| crystal | space group | case | experiment | theory | remark | result |
|---|---|---|---|---|---|---|
| TiTa2NbCo8 | P3m1 | - | - | r²SCAN | doubtful: it includes the strain energy of another functional's geometry | formation energy per atom -0.1 eV/atom |
| VMoCo2Si2 | Pmn2_1 | - | - | GGA-PBEsol | - | formation energy per atom -0.6 eV/atom |
| β-Si3N4 | - | neutral vacant nitrogen site (Va_N) (site 2 of 2), supercell of 28 atoms | - | GGA-PBEsol | doubtful | total spin moment per cell 0.310 μB; maximum site-projected spin moment 0.043 μB |
| ZrSiO4 | F-43m | - | ZrSiO4 (I41/amd): volume 10.86 Å³/atom (diffraction) | PW91 | - | atomic volume 24 Å³/atom |
| ZrN | - | thin film exposing the (10-10) face, thickness of about 8 Å, with substitution of the outermost Zr by Mo | - | GGA-PBEsol | - | density of states N(E) averaged over approximately EF ± 0.2 eV 0.555 states/eV per atom; spin polarization around the Fermi energy 5.17 %; maximum site-projected spin moment 0.298 μB |
| alpha-cristobalite-like CO2 | P41212 | (001) surface, 12.7 Å film | - | GGA-PBE | - | calculated band gap 5.6 eV |
| LiAg | P4/mmm | - | - | GGA-PBE | - | direction-averaged ωp 7.391 eV; ab-plane unscreened plasma frequency 7.383 eV; unscreened plasma frequency along c 7.406 eV; orientationally averaged ρλ figure of merit 9.997 10⁻¹⁶ Ω m²; ab-plane ρ × λ 10.04 10⁻¹⁶ Ω m²; ρλ along the c-axis 9.908 10⁻¹⁶ Ω m² |
| CuPt-ordered GaAlAs2 | - | - | - | LDA | - | lattice constant a 3.981 Å; c 19.50 Å |